Calculated properties

Hg3S2Te in P3m1 by HSE => calculated band gap 0.00 eV
NaBS2 in P21/c by HSE => calculated band gap 3.12 eV
tetragonal Sn4SiC4Ge in I-4, tetragonal by HSE (remark: doubtful: it includes the strain energy of another functional's geometry) => energy of mixing from Si5C4Ge and Sn5C4Ge in the I-4 structure 25.26 meV/atom
SnGeSSe in Pm, sheet, 2 layers by LDA (remark: doubtful) => hole mass (harmonic mean over directions) 0.432 m_e
orthorhombic HfTiN2 in Pmmn, orthorhombic, tungsten incorporated on the titanium sublattice (W_Ti), on 1 of 8 sublattice sites by r²SCAN => lattice constant a 3.121 Å, lattice constant b 4.400 Å, lattice constant c 6.202 Å, mean distance from the doped site to its 6 nearest neighbours 2.229 Å, change in volume per atom 0.181 %
triclinic Ge6Si in P1, triclinic, antimony incorporated on the germanium sublattice (Sb_Ge) (site 1 of 12), on 1 of 24 sublattice sites by MACE-MPA-0 (machine-learned potential) => substitution energy 0.46 eV
trigonal GaAlNAs in P3m1, trigonal by MACE-MPA-0 (machine-learned potential) => volume 16.7 Å³/atom
orthorhombic InGa2As3 (1 0 0) in Imm2, orthorhombic, d_slab = 8.1 Å by LDA => ionization energy 5.12 eV
trigonal ZrSeTe in P3m1, trigonal, 2D form, 5 layers thick by PBE+SOC => density of states within about 0.2 eV of the Fermi level 0.270 states/eV per atom
tetragonal Ba3CaF4Cl4 in I4mm, tetragonal, neutral chlorine vacancy defect (Vac_Cl) (13-fold site), 24-atom simulation cell by GGA-PBE => net spin moment of the cell 1 μB, largest spin moment on one atom 0.020 μB
monoclinic HfZrSe4 in C2/m, monoclinic, 2D form, 3 layers thick by PBE+D3(BJ) => ionization energy 5.45 eV
tetragonal Ba2ZrTiO6 in P4mm, tetragonal by HSE03 => calculated widest gap near the Fermi level 3.731 eV, calculated gap between filled and empty levels 3.731 eV; vs observed: Ba2ZrTiO6 (alloy, Pm-3m): band gap 3.3 eV (diffuse reflectance)
tetragonal Ag2O (disilver oxide) in P42/nnm, tetragonal, (001) biaxial strain, ε∥ = -0.8% by GGA-PBEsol => lattice constant a 4.666 Å
NaAlSi, (100) surface slab, t ≈ 8 Å, outermost Al atoms replaced with Sn by PBE+D3(BJ) => work function 3.66 eV
α-stannous sulfide in Pnma, orthorhombic, bromine incorporated on the sulfur sublattice (Br_S), 1-in-16 doping, with +2.4% equibiaxial strain parallel to (100) by rVV10 => lattice constant a 11.42 Å, lattice constant b 4.162 Å, lattice constant c 4.541 Å, mean distance from the doped site to its 3 nearest neighbours 3.080 Å, change in volume per atom 0.751 %
cubic Na2CdPb in F-43m, cubic, neutral lead-on-cadmium antisite defect (Pb_Cd), 32-atom simulation cell by r²SCAN => mean outward shift of the defect site's first shell of neighbours 0.089 Å, largest shift of a host atom 0.126 Å